First-principles data

* indium sulfide in No. 109: r²SCAN cell volume per atom 30.8 Å³/atom [experiment: In2S3 (R-3c): volume = 21.83 Å³/atom (diffraction)]
* RuAgZnSn in No. 216: MACE-MPA-0 (machine-learned potential) arithmetic mean of the Voigt and Reuss shear moduli 22.43 GPa, modulus of elasticity (Hill average) 63.18 GPa, elastic tensor component C<sub>11</sub> 125.3 GPa, elastic tensor component C<sub>12</sub> 110.3 GPa, elastic tensor component C<sub>44</sub> 44.86 GPa, ν (Hill average) 0.409
* Be<sub>3</sub>CdSe<sub>2</sub>Te<sub>2</sub> in No. 42: PBEsol average ε<sub>∞</sub> 7.404, directionally averaged long-wavelength refractive index 2.721
* fergusonite lanthanum niobate, +1.2% equibiaxial strain in (001): PBEsol energy relative to the unstrained structure 1.603 meV/atom, average in-plane stress (tensile positive) 1.463 GPa
* AgCu2AsTe4 in I-42m: PBEsol density of electronic states g(E) within roughly 0.2 eV on either side of the Fermi level 0.310 states/eV per atom, arithmetic mean of the Voigt and Reuss shear moduli 17.63 GPa, modulus of elasticity (Hill average) 47.91 GPa, elastic tensor component C<sub>11</sub> 72.43 GPa, elastic tensor component C<sub>12</sub> 51.65 GPa, elastic tensor component C<sub>13</sub> 48.29 GPa
* GeGa2O4 in Ama2: PBEsol static relative permittivity 10.8
* KScTe<sub>2</sub> in No. 166: WC electron effective mass 0.64 m0
* monoclinic Y4BNS2 in P2/m: HSE06 formation energy per atom -1.66 eV atom⁻¹
* TaVNi<sub>6</sub> in No. 65, +3% [100] uniaxial strain: HISS calculated band-gap energy 0.00 eV
* BeCdZnTe<sub>2</sub>Se in No. 5: PET-OMat-S+D3(BJ) (machine-learned potential) arithmetic mean of the Voigt and Reuss shear moduli 22.77 GPa, modulus of elasticity (Hill average) 59.76 GPa, ν (Hill average) 0.312, longitudinal wave speed c<sub>L</sub> in a polycrystal 3.871 km/s, isotropic aggregate V<sub>S</sub> 2.023 km/s, Debye characteristic temperature from elastic data 227.7 K
* Ca<sub>3</sub>Ag<sub>2</sub>Ga in No. 65: PET-MAD-S 1.6 (machine-learned potential) arithmetic mean of the Voigt and Reuss shear moduli 22.53 GPa, modulus of elasticity (Hill average) 57.57 GPa, ν (Hill average) 0.278, longitudinal wave speed c<sub>L</sub> in a polycrystal 4.008 km/s, isotropic aggregate V<sub>S</sub> 2.224 km/s, Debye characteristic temperature from elastic data 253.4 K
* Mn<sub>4</sub>BC in No. 97: PBEsol elastic tensor component C<sub>33</sub> 349.7 GPa, elastic tensor component C<sub>44</sub> 138.8 GPa, ν (Hill average) 0.353, longitudinal wave speed c<sub>L</sub> in a polycrystal 7.910 km/s, isotropic aggregate V<sub>S</sub> 3.774 km/s, Debye characteristic temperature from elastic data 623.3 K
* MgZnPb<sub>2</sub>Br<sub>8</sub> in No. 12: HSE06+D3(BJ) (remark: without LO-TO splitting) highest optical phonon frequency at Γ 231 1/cm
* rutile niobium dioxide: PBEsol density of electronic states g(E) within roughly 0.2 eV on either side of the Fermi level 0.498 states/eV per atom
* V<sub>3</sub>S<sub>2</sub> in No. 139: rVV10 cell volume per atom 15.2 Å³/atom
* TaCo<sub>3</sub>S<sub>4</sub> in No. 215, at the lattice parameters of VCo<sub>3</sub>S<sub>4</sub>: PBEsol wavenumber of the lowest-lying optical phonon at the Brillouin zone centre (negative if imaginary) 107.6 1/cm